First-principles data

According to r²SCAN, Al substituting for Ge (next to 1 Ge and 3 Si) in SnGe2Si5 [P3m1] (1 in 8) has a density of states within about 0.4 eV of the Fermi energy of 0.082 states/eV per atom.

According to r²SCAN, a neutral Ga vacancy (site 2 of 3) in GaAlAs2 [Cm] (36-atom cell) has a computed largest energy gap near the Fermi level of 1.068 eV and a computed gap between the highest occupied and lowest unoccupied levels of 0.000 eV.

According to PBE+D3(BJ), Ga3Al5As4Sb4 [P3m1] (remark: doubtful: it includes the strain energy of another functional's geometry) has a heat of formation of -0.19 eV atom⁻¹.

According to PBEsol, Ti3SiC4 [P-43m] has a m_h* (harmonic average over directions) of 1.240 mₑ, an isotropic shear modulus μ (Hill approximation) of 47.09 GPa, a modulus of elasticity (Hill average) of 129.9 GPa, a maximum zone-centre phonon frequency ω_max of the modelled cell of 721.5 1/cm, an energy relative to the composition-weighted average of SiC and TiC in their F-43m forms of 130.7 meV atom⁻¹ and a ν_VRH of 0.379.

At the PBEsol level, a sheet of Sn2Se3S shows an electron affinity χ of 5.49 eV.

According to PBE, a (111) slab of ferrite (Fe) (5.7 Å film) has a surface formation energy of 2.78 J/m2. In the lab, Fe (Im-3m) shows a mean surface energy of 2 J/m² (rounded value).

According to PBE, Al2In4P2As3Sb [P1] has a heat of formation of -0.28 eV atom⁻¹.

At the HSE06@PBE level, the (100) surface of YTaO4 [I-4m2] (6.0 Å film) shows a computed band gap E_g of 3.55 eV. Experimentally, bulk YTaO4 (P2/c) has a band gap of 5.1 eV (powder, absorption edge and luminescence excitation).

According to optB86b-vdW, a (001) slab of B20 CoSi [P213] (11.1 Å film) (remark: doubtful: it includes the strain energy of another functional's geometry) has a surface formation energy of 2.28 J/m2.

According to PBE, a (11-20) slab of CoCuSi4 [R-3m] (7.8 Å film) has an electron work function of 4.57 eV.

At the LDA (VWN) level, a (10-10)-oriented film of Co (about 11 Å thick) shows a total magnetic moment per atom of 1.65 μ_B/atom.

At the PBEsol level, a neutral Nb-on-Ti antisite in HfTiNbN3 [Imm2] (30-atom cell) shows a density of states within about 0.4 eV of the Fermi energy of 0.360 states/eV per atom.